Simulation summary

crystal, symmetry, case, theory, remark, result, experimental value
Ca₂Bi, I4/mmm, -, PBE+D4, -, mean atomic volume 32.6 A^3/atom, volume = 30.71 Å³/atom (diffraction)
HfZrO₄, P-4m2, +3% uniaxial strain along [110], GGA-PBEsol, -, E(ε) − E(0) 12.96 meV per atom; uniaxial stress (tension positive) 12.89 GPa, -
In4PAsSb2, Pm, -, PET-OMat-S (machine-learned potential), without LO-TO splitting, ω_max(Γ) 280 cm⁻¹, -
RbNaHI, P4mm, "+2% uniaxial strain along [001], other dimensions held", GGA-PBE, -, average distance from each atom to its closest neighbor 2.695 Å; distance from hydrogen to the closest atom in its first coordination shell 2.212 Å; longest center-to-vertex distance in the H coordination polyhedron 2.212 Å, -
Ge2Si3, C2/m, -, GGA-PBEsol, -, mean atomic volume 21.2 A^3/atom, -
HfNb₂CN₂, P3m1, -1% biaxial strain in the (11-20) plane, r²SCAN, -, lattice strain perpendicular to the (11-20) planes 0.786 %, -
ReCu₂Cl₆, R-3, -, GGA-PBEsol, not the ground state, magnetic moment 0.33 μB/atom, -
GeSiO₄, P2₁2₁2, -1.2% biaxial strain in the (100) plane, GGA-PBEsol, -, E(ε) − E(0) 4.518 meV per atom; mean in-plane stress σ∥ (positive = tensile) -6.799 GPa, -
cubic TiC, -, -, GGA-PBEsol, -, mean atomic volume 9.9 A^3/atom, volume = 10.13 Å³/atom (diffraction)
Au₂NiAg, F-43m, -, GGA-PBEsol, -, lowest zone-center optical phonon frequency (negative if imaginary) 124.7 cm⁻¹, -
2H-CuInO₂, P6₃/mmc, +1.2% biaxial strain in the (0001) plane, r2SCAN+D3(BJ), -, lowest zone-center optical phonon frequency (negative if imaginary) 35.21 cm⁻¹, -
BaPbF₄, R-3m, -, GGA-PBE, -, calculated minimum direct band gap 4.872 eV, -
LaAgO₂, R-3m, -, optB88-vdW, -, isotropic shear modulus μ (Hill approximation) 22.57 GPa; aggregate Young's modulus Y (VRH) 62.68 GPa; stiffness matrix element C11 142.6 GPa; stiffness matrix element C12 58.24 GPa; stiffness matrix element C13 66.82 GPa, -
SnGeBi₄Se₈, C2/m, -, RPBE, -, calculated minimum direct band gap 0.301 eV, -
HgS, P6₃mc, -2% uniaxial strain along [11-20], GGA-PBEsol, -, E(ε) − E(0) 1.367 meV per atom; uniaxial stress (tension positive) -0.858 GPa, -
CaPt₅, P6/mmm, -, SevenNet-0 (machine-learned potential), -, formation energy from the elements -0.51 eV atom⁻¹, -